Simulation summary

[revPBE+D3] B20 CoSi (P213, No. 198): polycrystalline shear modulus G = 141 GPa, effective isotropic Young modulus Y = 357 GPa, ν (polycrystalline) = 0.265, C11 = 442 GPa, C12 = 160 GPa, C13 = 160 GPa; vs expt.: C11 = 345.3 GPa (single crystal, 300 K), C12 = 131.3 GPa (single crystal, 300 K)
[BLYP] Cr3B4 (Immm, No. 71): net magnetic moment μ = 0.00 Bohr magnetons per atom
[vdW-DF2] CuAl2-type NiZr2: lattice parameter along the a axis = 6.612 Å, unit-cell parameter c = 5.383 Å; vs expt.: a = 6.425, c = 5.299 Å (tetragonal, X-ray diffraction)
[r2SCAN0] diaspore (AlO2H) (Pnma, No. 62): C33 = 264 GPa, C44 = 105 GPa, C66 = 138 GPa
[BLYP] B2 CsCl: enthalpy of formation = -1.99 eV/atom; vs expt.: formation enthalpy = -443.1 kJ/mol (298.15 K, evaluated thermochemical data)
[PBE0] Cd12Ge17B8O58 (P-4, No. 81): calculated band-gap energy = 4.59 eV; vs expt.: Cd12Ge17B8O58 (phase not stated): band gap = 4.27 eV (powder)
[BEEF-vdW] rock-salt BaTe: lattice parameter along the a axis = 7.118 Å; vs expt.: a = 6.986 Å (diffraction)
[HSE06 hybrid DFT] rock-salt YbSe: lattice parameter along the a axis = 5.962 Å; vs expt.: a = 5.934 Å
[RPBE] beta-GaS (P63/mmc) (remark: it relaxed far from the starting structure): ε_inf = 4.77; vs expt.: electronic permittivity = 6.54 (beta, hexagonal layered, single crystal, in the basal plane, 300 K, refractive index dispersion from transmission and reflection)
[rVV10] hexagonal Laves phase Fe2Nb: net magnetic moment μ = 0.14 Bohr magnetons per atom
[vdW-DF-cx] Ni3Nb (Pmmn, No. 59): lattice parameter along the a axis = 4.206 Å, cell parameter along the b axis = 5.057 Å, unit-cell parameter c = 4.504 Å; vs expt.: a = 4.26, b = 5.116, c = 4.565 Å (diffraction, on the paper's own axes)
[r2SCAN+D4] O'3-NiNaO2 (C2/m, No. 12): spin magnetic moment μ_S on the nickel atom = 0.83 μB; vs expt.: ordered moment = 1 μB (monoclinic Jahn-Teller distorted layered structure, powder, for Ni, neutron diffraction)
[HSEsol] alpha-GaF3: calculated band-gap energy = 7.76 eV; vs expt.: band gap = 9.8 eV
[r2SCAN meta-GGA] Rh2FeSn (I4/mmm): E_coh = 5.09 eV/atom
[RPBE] orthorhombic BeSiN2: polycrystalline shear modulus G = 169 GPa, effective isotropic Young modulus Y = 400 GPa, ν (polycrystalline) = 0.185, C11 = 472 GPa, C12 = 111 GPa, C13 = 72.1 GPa
[r2SCANh] cubic Mo4GaS8: lattice parameter along the a axis = 9.769 Å; vs expt.: a = 9.73 Å (single crystal, X-ray diffraction)